DFT results

## In₂Ti₃Sc₃ (space group Amm2)
optB88-vdW results
net magnetization: 0.27 μB/atom

## LaCN₂Br (space group P2₁/m)
DFT-r2SCAN results
avg. NN distance at the Br site (16 neighbors): 3.365 Å

## rhombohedral Bi2Te3 (space group R-3m), +3% uniaxial strain along [11-20], other dimensions held
RS-DDH results
calculated band gap: 0.57 eV
measured: unstrained Bi2Te3 (tellurobismuthite, R-3m): band gap 0.15 eV

## LiFeF4 (space group Cmmm), +1.6% uniaxial strain along [100], other dimensions held
LDA+U results
maximum atom-resolved spin moment: 4.225 μ_B

## VTiB₄ (space group P6/mmm)
rVV10 results
DOS within ~0.2 eV of E_F: 0.329 states/eV per atom

## KCsSbH (space group P3m1)
BEEF-vdW results
remark: without LO-TO splitting
highest-frequency Γ mode without LO–TO splitting: 1644 cm^-1

## In₂Mg₆O (space group P4/mmm)
r2SCAN+rVV10 results
mean atomic volume: 18.8 Å³ per atom

## W₂B (ditungsten boride) (space group I4/mcm)
DFT-r2SCAN results
a-axis length: 5.562 Å
unit cell dimension c: 4.757 Å
density: 17.09 g/cc
mean distance to the closest neighbouring atom: 2.381 Å
min. W–1NN distance: 2.383 Å
first-shell W bond distance (max.): 3.038 Å
measured: a = 5.56 Å (tI12), density 17.09 g/cm³ (tetragonal, theoretical density)

## 1T-niobium diselenide (space group P-3m1), [1-100] axis strained uniaxially by +0.75%
rVV10 results
frequency of the lowest Γ-point optical mode (negative values denote imaginary frequencies): 140.2 cm^-1

## AuGeAs (space group P3m1)
PET-OMAD-S (machine-learned potential) results
mean atomic volume: 18.8 Å³ per atom

## SnPb₃S₄ (space group P4/mmm)
DFT-PBEsol results
enthalpy of formation: -0.54 eV atom⁻¹

## Ga₃B₄P₇ (space group I-4m2), biaxially strained by -1% in the (100) plane
DFT (LDA) results
calculated band gap: 0.19 eV

## Zn₄Cu₆VTa (space group I4/mmm)
MACE-MPA-0 (machine-learned potential) results
enthalpy of formation: -0.02 eV atom⁻¹

## Zn₂Cd₂BeTe₅ (space group R3m)
DFT-HSE06 results
m_e*: 0.13 m_e

## Rh₂HfLa (space group P4/mmm)
DFT-r2SCAN results
frequency of the lowest Γ-point optical mode (negative values denote imaginary frequencies): 58.01 cm^-1
phonon-limited basal-plane resistivity at 300 K: 56.08 μΩ·cm
ρ_c (phonon-limited, 300 K): 50.50 μΩ·cm
EPC constant λ: 0.996
mean free path of electrons at 300 K: 2.572 nm

## CoLaBN (space group P4/nmm)
DFT-PBEsol results
frequency of the lowest Γ-point optical mode (negative values denote imaginary frequencies): 112.7 cm^-1
phonon-limited basal-plane resistivity at 300 K: 25.81 μΩ·cm
ρ_c (phonon-limited, 300 K): 30.02 μΩ·cm
EPC constant λ: 0.248
mean free path of electrons at 300 K: 11.14 nm

## In5P2Sb3 (space group I-4m2)
optB86b-vdW results
remark: doubtful: it includes the strain energy of another functional's geometry
enthalpy of formation: -0.07 eV atom⁻¹

## P (phosphorus) (space group P2/m)
rVV10 results
remark: doubtful: the gap is so narrow that the bands may be crossed or inverted
calculated band gap: 0.09 eV
measured: P (black phosphorus, Cmce): band gap 0.3 eV (direct)

## AgCuBa₂ (space group R3m)
DFT-HSE06 results
frequency of the lowest Γ-point optical mode (negative values denote imaginary frequencies): 46.96 cm^-1

## ZnCuY₂Sb₂O₂ (space group P-4m2)
r2SCAN+rVV10 results
mean atomic volume: 18.8 Å³ per atom

## ZnHfAl (space group I4mm)
DFT-PBEsol results
frequency of the lowest Γ-point optical mode (negative values denote imaginary frequencies): 132.5 cm^-1
phonon-limited basal-plane resistivity at 300 K: 16.73 μΩ·cm
ρ_c (phonon-limited, 300 K): 44.75 μΩ·cm
EPC constant λ: 0.458
mean free path of electrons at 300 K: 5.900 nm

## Rb2SeCl6 (space group Fm-3m)
DFT (LDA) results
mean atomic volume: 25.0 Å³ per atom
measured: volume 27.59 Å³/atom (diffraction)

## NbScSe₄ (space group C2/m)
MS-PBEl results
m_e*: 0.32 m_e

## WAl₆O₁₂ (space group R-3)
DFT-r2SCAN results
remark: doubtful
m_e*: 6.51 m_e